hybrid DFT (HSE06) run on La3Au3As4 (space group #220) finished: calculated band gap = 1.26 eV
hybrid DFT (HSE06) run on CaAgI3 (space group #164) finished: calculated band gap = 3.24 eV
r²SCAN+rVV10 run on Cs2CoMn2Te4 (space group #93) finished: calculated band gap = 0.54 eV
hybrid DFT (HSE06) run on NaPuBi2 (space group #123) finished: calculated band gap = 0.00 eV
hybrid DFT (HSE06) run on Ba2YF7 (space group #71) finished: calculated band gap = 8.57 eV
hybrid DFT (HSE06) run on BaMgF4 (barium magnesium tetrafluoride) (space group #36) finished: calculated band gap = 9.16 eV [expt.: optical gap = 9.5 eV (absorption onset from transmission and excitation spectra)]
DD-r²SCANH run on Li2O (dilithium oxide) (space group #225) finished: calculated band gap = 8.83 eV [expt.: optical gap = 6.6 eV (optical absorption)]
hybrid DFT (HSE06) run on KLuNb2O7 (space group #119) finished: calculated band gap = 3.01 eV
DFT (PBE) run on Cs2Ni(CO3)2 (space group #12) finished: calculated band gap = 1.44 eV
DFT (r2SCAN) run on RbTaO2(SeO4) (space group #39) finished: calculated band gap = 3.13 eV
hybrid DFT (HSE06) run on SrCaCu2O4 (space group #123) finished: calculated band gap = 2.28 eV
hybrid DFT (HSE06) run on CaMgIrH5 (space group #129) finished: calculated band gap = 1.36 eV